Task: estimate the WC result for NbZn2 [P6/mmm, No. 191].
Answer: volume 14.9 A^3/atom
Experimentally, NbZn2 (P63/mmc) has a volume of 15.02 Å³/atom (diffraction).

Q: What does r2SCAN give for GaAl5P6 [P3m1, No. 156]?
A: The wavenumber of the lowest-lying optical phonon at the Brillouin zone centre (negative if imaginary) is 60.79 cm-1, the direction-averaged lattice contribution to the thermal conductivity at room temperature is 55.23 W/(m·K), the κL perpendicular to c at room temperature is 66.99 W/(m·K) and the Tr(κL)/3 at room temperature with zero isotopic mass variance is 55.86 W/(m·K).

Task: estimate the DD-r²SCANH result for ordered Sn0.75Ge0.25O2 [Pmmm, No. 47].
Answer: calculated Eg (direct) 3.905 eV

Q: What does optB88-vdW give for Sn4PbSi3 [R3m, No. 160]?
A: The electronic density of states near the Fermi level (within about 0.2 eV) is 0.141 states/eV per atom.

Q: What does mBEEF give for K4PdPtH4 [Cmmm, No. 65]?
A: The formation energy is -0.35 eV/atom.

Task: estimate the r²SCAN+rVV10 result for LiBa2NbO6 [Fm-3m, No. 225] (remark: doubtful: a missing or small moment may come from starting with too little spin, or none).
Answer: electronic density of states near the Fermi level (within about 0.2 eV) 1.226 states/eV per atom

Task: estimate the PBEsol result for NiY2SiO6 [R-3, No. 148].
Answer: net magnetic moment μ 0.20 μB per atom

Q: What does MN15-L give for LiSrZnF6 [P312, No. 149] (+1.5% biaxial strain in the (0001) plane)?
A: The electronic density of states near the Fermi level (within about 0.2 eV) is 1.025 states/eV per atom.

Q: What does HSE12s+SOC give for W2MoSnC4 [P3m1, No. 156]?
A: The electronic density of states near the Fermi level (within about 0.2 eV) is 0.272 states/eV per atom.

Q: What does r²SCAN+D3(BJ)-ATM give for Ba2LaRuO6 [P-1, No. 2] (at 16 GPa) (remark: not the ground state)?
A: The highest spin magnetic moment among all atomic sites is 1.749 Bohr magnetons.
As measured, Ba2LaRuO6 (P-1) at ambient pressure has an ordered moment of 1.96 μB (powder, for Ru, neutron diffraction).

Task: estimate the LDA result for Eu3Mg2Cu2P4 [P-3m1, No. 164].
Answer: net magnetic moment μ 1.90 μB per atom

Q: What does HSE06+D3(BJ) give for GaBP2 [R3m, No. 160] (+1.5% uniaxial strain along [1-100])?
A: The calculated energy gap is 1.09 eV.

Task: estimate the r2SCAN result for Rb3ClIBr [Imm2, No. 44].
Answer: volume 42.8 A^3/atom

Q: What does PET-OMat-S (machine-learned potential) give for ordered Ga0.5Al0.5BN2 [Amm2, No. 38] (-2.25% biaxial strain in the (001) plane)?
A: The E(ε) − E(0) is 12.63 meV atom⁻¹ and the direction-averaged in-plane stress σip (positive for tension) is -11.09 GPa.

Q: What does r2SCAN give for Sb2Te5 [Fdd2, No. 43] (remark: doubtful)?
A: The harmonic average of the effective mass of holes over crystal directions is 0.538 m0.

Q: What does HSE06 give for SrMgZn4 [P6/mmm] (remark: without LO-TO splitting)?
A: The highest-frequency Γ mode without LO–TO splitting is 218 cm-1.

Q: What does HSE06 give for Sr4SbTe2Cl [I4/mmm]?
A: The calculated energy gap is 1.76 eV.

Q: What does HSE06 give for EuLaPd2Sb2 [P-3m1, No. 164]?
A: The wavenumber of the lowest-lying optical phonon at the Brillouin zone centre (negative if imaginary) is 46.64 cm-1.

Q: What does HSE06 give for La2NiRhGe6 [Amm2]?
A: The volume is 19.2 A^3/atom.

Task: estimate the PBEsol result for La2PtGa [P4/mmm, No. 123].
Answer: ⟨vF⟩ 3.833 10⁵ m/s, GH 20.88 GPa, Hill Young's modulus EH 57.18 GPa, elastic constant C11 109.7 GPa, elastic constant C12 59.57 GPa and elastic constant C13 62.34 GPa

Q: What does WC give for Sr2Pt2Ga [C2/m]?
A: The electronic density of states near the Fermi level (within about 0.4 eV) is 0.450 states/eV per atom.

Q: What does SCAN give for Sc2RuMg [P4/mmm, No. 123] (at 1.5 GPa)?
A: The volume is 19.6 A^3/atom.

Task: estimate the r2SCAN result for AuGaO2 [R-3m, No. 166] (at 20 GPa).
Answer: calculated Eg (direct) 2.029 eV

Task: estimate the PBEsol result for ordered GeS0.2Se0.6Te0.2 [R3m, No. 160] (remark: doubtful: it relaxed to a cell whose proportions differ from the given one's by over 8%).
Answer: electron band mass 0.14 m0